{"formula": "MgSiO3", "sg": "Imm2", "case": "started as Imm2", "xc": "PBE+D3", "average volume per atom [A^3/atom]": 8.8, "experiment": "MgSiO3 (Pbca): volume 10.39 Å³/atom (diffraction)"}
{"formula": "ZrTaAlC", "sg": "P3m1", "xc": "MACE-MPA-0 (machine-learned potential)", "average volume per atom [A^3/atom]": 15.7}
{"formula": "YTaO4", "sg": "P-4m2", "xc": "DFT (LDA)", "average volume per atom [A^3/atom]": 10.9, "experiment": "YTaO4 (P2/c): volume 12.25 Å³/atom (diffraction)"}
{"formula": "CaGeCO", "sg": "R3m, No. 160", "xc": "DFT (PBEsol)", "average volume per atom [A^3/atom]": 16.6}